DFT results

formula & symmetry & case & method & remark & result & expt. \\
\hline
alpha-PbO & - & (001) plane strained biaxially by -0.5% & PBE+D3(BJ) & - & atomic volume 20.1 A^3/atom & unstrained PbO (P4/nmm): volume 19.83 Å³/atom (295 K, diffraction) \\
PbZnSe$_{2}$ & #156 & - & DFT-PBE & - & orientationally averaged effective hole mass (harmonic average) 0.492 m_e & - \\
Si$_{2}$CGe & #156 & -2.4% uniaxial strain parallel to [0001] & DFT (LDA) & - & atomic volume 14.4 A^3/atom & - \\
AlYO$_{3}$ & #156 & at p = 6 GPa & DFT-PBEsol & - & ΔV/V$_{0}$ -5.910 % & - \\
WMoS$_{2}$Se$_{2}$ & #156 & at p = 0.5 GPa & WC & - & conduction-band effective mass 0.52 m_e & - \\
TlInS$_{3}$ & #160 & (0001) plane strained biaxially by +1% & DFT (LDA) & - & theoretical energy gap 0.00 eV & - \\
2H-WSe2 & P63/mmc & at 4 GPa & DFT (LDA) & - & softest optical mode frequency at q = 0 (negative if unstable) 39.46 cm-1 & - \\
Fe3NiB2 & Fmm2 & - & DFT-PBEsol & - & magnetization M 0.99 Bohr magnetons per atom & - \\
Si5GeN8 & Cc & -1% biaxial strain in the (001) plane & CHGNet 0.3.0 (machine-learned potential) & - & atomic volume 10.8 A^3/atom & - \\
AlVAs$_{2}$I$_{2}$ & #8 & -1.5% uniaxial strain parallel to [010] & DFT (LDA) & - & magnetization M 0.00 Bohr magnetons per atom & - \\
GaAl$_{2}$ & #164 & (0001) plane strained biaxially by -1.2% & DFT-PBEsol & doubtful: the k-mesh, or the interpolation on it, may be too coarse & atomic volume 16.4 A^3/atom & - \\
In$_{2}$ScAlN$_{4}$ & #6 & - & DFT-PBE & - & atomic volume 14.2 A^3/atom & - \\
ordered Hf$_{0.25}$Zr$_{0.75}$O$_{2}$ & #139 & - & DFT (LDA) & doubtful: it includes the strain energy of another functional's geometry & formation energy from the elements -3.94 eV/atom & - \\
RuCoSi$_{4}$ & #166 & - & PET-OMat-S (machine-learned potential) & - & C$_{44}$ 67.81 GPa; Poisson's ratio (Voigt–Reuss–Hill average) 0.371; v$_{L}$ (polycrystal) 6.377 km/s; polycrystalline transverse sound velocity 2.885 km/s; θ$_{D}$ from elastic constants 401.4 K & - \\
ordered PbS$_{0.5}$Se$_{0.5}$ & #129 & - & r²SCAN+rVV10 & - & D$_{calc}$ 7.899 g/cm^3; mean nearest-neighbour distance 2.977 Å; lattice parameter a 4.271 Å; unit-cell parameter c 12.11 Å; average distance from the Pb site to its 3 nearest neighbors 3.003 Å & - \\
YAl$_{3}$O$_{6}$ & #146 & - & SevenNet-l3i5+D3(BJ) (machine-learned potential) & - & atomic volume 9.7 A^3/atom & - \\